DFT results

[DFT-r2SCAN] Hf₂CN (R3̄m, rhombohedral): volume per atom = 12.1 Å3/atom
[DFT-r2SCAN] YSc₂Rh₄Al (P4/mmm, tetragonal): volume per atom = 16.5 Å3/atom
[r2SCAN+U] Cs₂CoTeO₆ (P3̄m1, trigonal): volume per atom = 18.4 Å3/atom
[r2SCAN+rVV10] Bi₂SeS₂ (R3̄m, rhombohedral): volume per atom = 27.1 Å3/atom
[r2SCAN+rVV10] NaTaO₃ (sodium metatantalate) (R3c, rhombohedral): volume per atom = 11.7 Å3/atom [measured: NaTaO3 (Pnma): volume = 12.54 Å³/atom (diffraction)]
[DFT-PBEsol] Zr4NbN2 (I4/mmm): volume per atom = 15.7 Å3/atom
[r2SCAN+rVV10] Ag₂HgSnTe₄ (I4̄, tetragonal): volume per atom = 33.3 Å3/atom
[r2SCAN+rVV10] K₂SrCr₂O₈ (R3̄m, rhombohedral): volume per atom = 14.5 Å3/atom
[DFT-PBEsol] RuBeP (Pnma, orthorhombic): volume per atom = 11.2 Å3/atom
[DFT-r2SCAN] Sn4WO11 (P21/c): volume per atom = 12.0 Å3/atom
[r2SCAN+U] K₄Cu₃O₂(BO₃) (P2₁/m, monoclinic): volume per atom = 18.1 Å3/atom
[r2SCAN+U] LaTiSbO₆ (P6₃22, hexagonal): volume per atom = 13.7 Å3/atom
[DFT-PBEsol] V4N5 (P63/mmc): volume per atom = 8.3 Å3/atom
[DFT-r2SCAN] TaO₂F (tantalum dioxide fluoride) (P3₁21, trigonal): volume per atom = 15.0 Å3/atom
[DFT-r2SCAN] LaNdRhIrO₆ (R3, rhombohedral): volume per atom = 12.3 Å3/atom
[vdW-DF-cx] ZrGeSb (P4/nmm, tetragonal): volume per atom = 20.7 Å3/atom
[DFT-r2SCAN] Zr4BeSiB6 (Pmm2): volume per atom = 11.3 Å3/atom
[r2SCAN+U] CuBe4CoO6 (R3m): volume per atom = 7.8 Å3/atom
[r2SCAN+rVV10] MgSn2F6 (Pmn21): volume per atom = 14.7 Å3/atom
[r2SCAN+rVV10] BeCoSbS2 (Pca21): volume per atom = 15.6 Å3/atom
[DFT-r2SCAN] RuO(OH) (P2₁/c, monoclinic): volume per atom = 8.2 Å3/atom
[HSEsol] BeGaAsTe (P3m1, trigonal): volume per atom = 22.1 Å3/atom
[DFT-r2SCAN] CaP₄ (P2₁/c, monoclinic): volume per atom = 23.2 Å3/atom
[r2SCAN+rVV10] MgIn₄P₄Te (P1, triclinic): volume per atom = 26.9 Å3/atom
[DFT-HSE06] Tl₄ZnNb₂O₈ (C2/m, monoclinic): volume per atom = 21.1 Å3/atom
[r2SCAN+rVV10] CdGa₂GeAs₄ (I4̄2m, tetragonal): volume per atom = 23.7 Å3/atom
[DFT-r2SCAN] NaSrCa₂Nb₄O₁₂ (Pm, monoclinic): volume per atom = 12.4 Å3/atom
[r2SCAN+rVV10] WBSe3 (P3m1): volume per atom = 18.9 Å3/atom
[DFT-r2SCAN] MgAl₁₀O₁₆ (R3m, rhombohedral): volume per atom = 9.3 Å3/atom
[r2SCAN+U] MnTi₂O₅ (Cmcm, orthorhombic): volume per atom = 11.8 Å3/atom
[DFT-r2SCAN] K₄PtHf₄O₁₂ (P3̄m1, trigonal): volume per atom = 13.8 Å3/atom
[DFT-HSE06] Ca₆SnS₈ (Fm3̄m, cubic): volume per atom = 24.3 Å3/atom